LuMn₆Se₈ (Fm-3m, no. 225), uniaxial ε_[111] = +2%, ε⊥ = 0 | DFT (PBEsol) (remark: not the ground state) | average DOS within approximately ±0.4 eV of the Fermi level: 0.905 states/eV per atom | spin polarization near EF: -63.79 % | largest on-site spin moment: 3.971 μB | energy relative to the unstrained structure: 1.465 meV per atom | uniaxial stress (tension positive): 1.001 GPa
MgPbSe₃Sn (P2₁/m, no. 11) | optB86b-vdW (remark: doubtful: it includes the strain energy of another functional's geometry) | E_form: -0.68 eV atom⁻¹
CaMnP₂W (I-4m2, no. 119) | DFT (r2SCAN) (remark: doubtful: it relaxed to a cell whose proportions differ from the given one's by over 8%) | cell volume per atom: 17.8 Å³ per atom
MgZnO2 (I-42d), +1.5% biaxial strain in the (001) plane, other dimensions held | r²SCAN-L | electron band mass: 0.29 m0
CBr2Se4 (Pna21), at 1 GPa | MACE-MPA-0+D3(BJ) (machine-learned potential) (remark: doubtful: it relaxed to a cell whose proportions differ from the given one's by over 8%) | cell volume per atom: 27.1 Å³ per atom; vs expt.: CBr2Se4 (Pna21) at ambient pressure: volume = 26.82 Å³/atom (diffraction)
CrS₄Zn₂ (Fmm2, no. 42) | r²SCAN+rVV10 | largest on-site spin moment: 2.098 μB
Ba₇In₃O₂ (Cmmm, no. 65) | hybrid DFT (HSE06) | average DOS within approximately ±0.4 eV of the Fermi level: 0.525 states/eV per atom
Sc₂SeTe₂ (R-3m, no. 166) | HISS+SOC | calculated Eg (direct): 1.825 eV
BaBrLaS₂ (P4/nmm, no. 129) | DFT (r2SCAN) | calculated density: 4.625 g/cm³ | mean nearest-neighbour (NN) spacing: 2.922 Å | unit-cell parameter a: 4.455 Å | unit-cell parameter c: 15.21 Å | ⟨d⟩ from the Br site to its 4 NNs: 3.150 Å
Ag₂OSnTe₃Zn (Cm, no. 8) | MACE-MPA-0 (machine-learned potential) | compression modulus: 40 GPa
Al₃Ga₂N₄P₂Sc (Cm, no. 8), (001) in-plane biaxial strain of -1% | DFT (PBEsol) | energy relative to the unstrained structure: 2.000 meV per atom | avg. in-plane stress (+ = tension): -2.190 GPa
Sc4P2SbAsO16 (Immm), +2.4% uniaxial strain along [010] | DFT (r2SCAN) | calculated Eg (direct): 1.613 eV
SrFe2S6 (P-31m) | DFT (LDA) (remark: doubtful: it includes the strain energy of another functional's geometry) | E_form: -0.90 eV atom⁻¹
NaCl-type mercury sulfide | DFT (LDA) | cell volume per atom: 19.7 Å³ per atom; vs expt.: HgS (F-43m): volume = 25.05 Å³/atom (diffraction)
GeS₄Sn (P-42c, no. 112) | DFT (r2SCAN) | G_Hill: 13.17 GPa | polycrystalline Young's modulus (Hill): 34.25 GPa | c11: 46.37 GPa | c12: 8.37 GPa | c13: 28.98 GPa
HfK₂Se₄Sn (Imma, no. 74) | B1WC (remark: doubtful: it includes the strain energy of another functional's geometry) | energy relative to the P2/m ordering with 46% unlike pairs: 19.31 meV per atom
O₁₂ReW₃ (I4mm, no. 107) | DFT (LDA) | average DOS within approximately ±0.4 eV of the Fermi level: 0.124 states/eV per atom
InGa2AlAs4 (Pm), -1.5% uniaxial strain along [100] | DFT (PBEsol) (remark: doubtful: the gap is so narrow that the bands may be inverted) | electron band mass: 0.03 m0
zinc sulfide (ZnS) (P3m1, no. 156), (10-10) in-plane biaxial strain of -1% | GW (G₀W₀@r²SCAN) (remark: doubtful: the k-mesh, or the interpolation on it, may be too coarse) | calculated Eg (direct): 3.571 eV; vs expt.: unstrained ZnS (sphalerite, F-43m): band gap = 3.67 eV
Pt₂Ta₅V (P-4m2, no. 115), ferromagnetic (001) planes stacked antiferromagnetically | TM (remark: doubtful: it includes the strain energy of another functional's geometry) | energy relative to the ferromagnetically initialized configuration: 19.67 meV per V atom
Ce2Ru2Al2C (C2/m), -1.5% uniaxial strain along [100] | HSEsol | total magnetic moment per atom: 0.29 μ_B/atom
KVCl6 (F-43m), -2% uniaxial strain along [111] | DFT (r2SCAN) | energy relative to the unstrained structure: 0.721 meV per atom | uniaxial stress (tension positive): -0.340 GPa
SrPtH4 (Immm), +2.25% shear strain between [001] and [100] | DFT (LDA) | hole eff. mass (directional harmonic avg.): 0.396 m0 | energy relative to the unstrained structure: 0.295 meV per atom | τ: 0.361 GPa
ZrPdAuIn (F-43m) | vdW-DF-C09 | average DOS within approximately ±0.2 eV of the Fermi level: 0.439 states/eV per atom | mean magnitude of the group velocity on the Fermi surface: 5.802 10⁵ m/s
C₆H₁₄N₈NiO₂ (P2₁/c, no. 14) | r²SCAN+rVV10 | cell volume per atom: 8.5 Å³ per atom; vs expt.: volume = 8.97 Å³/atom (100 K, diffraction)
AlGa₃O₆ (R3, no. 146), (0001) in-plane biaxial strain of +3% | GW (G₀W₀@PBE) | calculated Eg (direct): 4.710 eV; vs expt.: Al0.5Ga1.5O3 (alloy, monoclinic beta, C2/m): band gap = 5.15 eV (film, XPS energy loss onset)
GeIn₂N₄Zn (I-42m, no. 121) | MACE-MPA-0+D3(BJ) (machine-learned potential) | G_Hill: 53.21 GPa | polycrystalline Young's modulus (Hill): 140.4 GPa | c11: 171.7 GPa | c12: 107.3 GPa | c13: 110.6 GPa | c33: 164.1 GPa
Se₂SnTe₂Zr (Cm, no. 8), (100) in-plane biaxial strain of -2.4% | r²SCAN+D3(BJ) | unit-cell parameter a: 14.94 Å | unit cell dimension b: 3.762 Å | unit-cell parameter c: 6.840 Å | calculated density: 6.028 g/cm³ | mean nearest-neighbour (NN) spacing: 2.731 Å | min. Zr–1NN distance: 2.619 Å
TaPt3S3Se5 (P3m1) | rVV10 | min. optical phonon freq. at Γ (imag. as negative): 19.44 cm^-1
Fe₆Ge₆Re (P6/mmm, no. 191) | DFT (PBEsol) | total magnetic moment per atom: 0.60 μ_B/atom
Br₂Cl₄Rb₂S (I4/mmm, no. 139) | PET-OMat-S (machine-learned potential) | min. optical phonon freq. at Γ (imag. as negative): 18.41 cm^-1
RuGa2 (P4/mmm) | DFT (PBEsol) | cell volume per atom: 16.0 Å³ per atom